Computed values

compound & symmetry & method & remark & result & measured \\
\hline
Ag2Zn7Al2 & C2/m & r2SCAN & - & closest Zn–Zn contact distance 2.55 angstrom; shortest Ag–Zn distance 2.57 angstrom; shortest Zn–Al distance 2.62 angstrom & - \\
InS & R-3m & r2SCAN & - & E above hull 107 meV/atom; cohesive energy 3.28 eV atom⁻¹; ρ_calc 5.13 g/cc & InS (Pnnm): density = 5.18 g/cm³ \\
Bi1 Eu1 I1 O2 & P2_1/m, #11 & r2SCAN & - & me*[010] 0.62 mₑ; me* at 12° from [10−1] 0.76 mₑ; me* at 9° from [101] 3.9 mₑ & - \\
Ni6SnS2 (nickel tin sulfide) & I4mm, #107 & r2SCAN & - & total spin moment (SOC included) 0.38 μB per formula unit & - \\
K2(H6TeO6)(NO3)2·2H2O & P21/c & r2SCAN & - & hole eff. mass (b direction) 26 mₑ & - \\
Cd1 O8 Pb1 Se2 & R-3, #148 & r2SCAN + spin-orbit coupling & - & valence-band spin-splitting energy 0.00 meV; spin-splitting parameter α of the valence band 0.00 eV Å; conduction-band spin splitting Δc 0.00 meV; SOC-induced spin-splitting parameter α (conduction band) 0.00 eV Å & - \\
Mg5RhIr2 & Pbam & r2SCAN & - & formation energy per atom -0.35 eV atom⁻¹ & - \\
RbAcMgSe3 (rubidium actinium magnesium selenide) & P2_1/m, #11 & r2SCAN+rVV10 & - & volume per atom 35.2 Å^3/atom & - \\
C2H8N2S2Zn2 & Pbca, #61 & r2SCAN+rVV10 & - & average electron effective mass 0.44 mₑ & - \\
InGa2Al2 intermetallic & C2/m, #12 & r2SCAN & - & number of 4p electrons per gallium atom in filled states 2.3; occupied Ga 4p band center relative to the Fermi level -3.54 eV; number of 3p electrons per aluminum atom in filled states 1.9; occupied Al 3p band center relative to the Fermi level -4.19 eV & - \\
Ca2Au7Al3 intermetallic & P2/m, #10 & r2SCAN & metallic, and in good metals electrons carry most of the heat & electronic thermal conductivity from the Wiedemann–Franz law at room temperature 23 W m⁻¹ K⁻¹; K/G 2.87; speed of longitudinal sound waves 3.71 km/s; shear wave velocity 1.81 km/s; vm 2.03 km/s; Debye temperature θD 225 K; κ_min 0.56 W m⁻¹ K⁻¹ & - \\
C16H18OS & P-1, #2 & r2SCAN+rVV10 shifted to the HSE06 gap & - & direct absorption onset at α = 1 μm⁻¹ 5.20 eV; calculated onset–gap separation (E_onset − E_gap) 0.29 eV; direct absorption onset at α = 10 μm⁻¹ 5.65 eV; direct absorption coefficient at 589 nm 0.00 per μm; ideal solar cell efficiency for a 0.5 μm thick absorber with direct absorption only 0.0 % & - \\
Ag1 As1 O8 V2 & P-3m1, #164 & r2SCAN & - & shortest V–O distance 1.60 angstrom; shortest As–O distance 1.81 angstrom; shortest Ag–O distance 2.57 angstrom & - \\
In1 Ir2 Rh1 Y3 Zn2 & Amm2, #38 & r2SCAN & - & bulk modulus K 116 GPa & - \\
Al1 C2 Nb4 Sb1 & P-6m2, #187 & r2SCAN & metallic, and in good metals electrons carry most of the heat & K/G 1.68; speed of longitudinal sound waves 6.59 km/s; shear wave velocity 3.80 km/s; vm 4.22 km/s; Debye temperature θD 506 K; κ_min 1.3 W m⁻¹ K⁻¹ & - \\
(NH4)2Zn2P6O18·8H2O & P-1, #2 & HSE06 & - & calculated Eg (direct) 7.05 eV; calculated Eg (with SOC) 6.99 eV & - \\
Co4Ir5 & I4/mmm & r2SCAN & - & fractional change in magnetic moment per fractional change in volume 1.27; hydrostatic bulk modulus 260 GPa & - \\
FePt9In2 & P4/mmm & r2SCAN & - & number of 5p electrons per indium atom in filled states 2.1; occupied In 5p band center relative to the Fermi level -4.75 eV & - \\
Sc2Mg2Fe intermetallic & I4/mmm, #139 & r2SCAN & - & unscreened Drude plasma energy 3.94 eV; minimum unscreened ħω_p over polarizations 1.21 eV; lowest plasmon energy 12.39 eV; localized surface plasmon resonance quality factor −ε1/ε2 at 633 nm 0.41; solar absorptance of an opaque sample 37 %; fraction of daylight transmitted by a 10-nm-thick film 25 % & - \\
Sc5HfIn4 & P4/mmm & r2SCAN & - & N(EF) with SOC 0.57 per eV per atom & - \\
Mn4FeGe3 (manganese iron germanide) & P-31m, #162 & r2SCAN & - & shear modulus of elasticity 59.9 GPa; Young's modulus (Y) 152 GPa; Poisson's ratio σ 0.27; ρ_calc 7.39 g/cc; hydrostatic bulk modulus 108 GPa; universal anisotropy index A^U 0.62 & - \\
Cs4IrH6 & R-3c & r2SCAN+rVV10 & - & formation energy per atom -0.36 eV atom⁻¹ & - \\
O8 Te3 Zr1 & Ia-3, #206 & r2SCAN & - & number of 4d electrons per zirconium atom in filled states 1.7; DOS-weighted average of E − E_VBM over occupied Zr 4d states -3.32 eV; number of 5s electrons per tellurium atom in filled states 1.4; DOS-weighted average of E − E_VBM over occupied Te 5s states -7.78 eV; number of 5p electrons per tellurium atom in filled states 1.9; DOS-weighted average of E − E_VBM over occupied Te 5p states -3.86 eV & - \\
YInGa2 intermetallic & P4/mmm, #123 & r2SCAN & - & number of 4d electrons per yttrium atom in filled states 2.4; occupied Y 4d band center relative to the Fermi level -2.49 eV; number of 5s electrons per indium atom in filled states 1.0; occupied In 5s band center relative to the Fermi level -5.67 eV; number of 5p electrons per indium atom in filled states 1.9; occupied In 5p band center relative to the Fermi level -3.51 eV & - \\
elpasolite Cs2NaMoCl6 & - & r2SCAN+U+rVV10 & - & E(VB) − E(VB−1) in the spin channel of the valence-band maximum 0.11 eV & - \\
ZnV2Te2O10 & P-1 & r2SCAN + spin-orbit coupling & - & valence-band spin-splitting energy 0.00 meV; spin-splitting parameter α of the valence band 0.00 eV Å; conduction-band spin splitting Δc 0.00 meV; SOC-induced spin-splitting parameter α (conduction band) 0.00 eV Å & - \\
ZrMoMn4 intermetallic & F-43m, #216 & r2SCAN & - & Zr-4d N(EF) per eV per Zr atom 0.65; Mo-4d N(EF) per eV per Mo atom 0.82; Mn-3d N(EF) per eV per Mn atom 0.41 & - \\
BaMn2P2 (barium manganese phosphide) & I4/mmm, #139 & r2SCAN & - & largest sphere-integrated spin magnetisation 3.70 μ_B & ordered moment = 4.2 μB (for Mn, give or take 0.1, at a low temperature) \\
Ag2CdGeTe2Se2 & Fmm2 & r2SCAN+rVV10 & - & K/G 3.84; speed of longitudinal sound waves 3.33 km/s; shear wave velocity 1.46 km/s; vm 1.65 km/s; Debye temperature θD 161 K; κ_min 0.37 W m⁻¹ K⁻¹ & - \\
ZrCoGa2 & Cmcm & r2SCAN & metallic, and in good metals electrons carry most of the heat & K/G 1.94; speed of longitudinal sound waves 5.64 km/s; shear wave velocity 3.12 km/s; vm 3.48 km/s; Debye temperature θD 418 K; κ_min 1.1 W m⁻¹ K⁻¹ & - \\
ZrNiPt6 intermetallic & C2/m, #12 & r2SCAN & - & N(EF) with SOC 0.84 per eV per atom; atomisation energy per atom including spin-orbit effects 5.64 eV atom⁻¹ & - \\
Sr2CuAuP2 (strontium copper gold phosphide) & P-6m2, #187 & r2SCAN & - & interband imaginary permittivity ε″ at 3 eV 9.8; interband imaginary permittivity ε″ at 5 eV 6.4 & - \\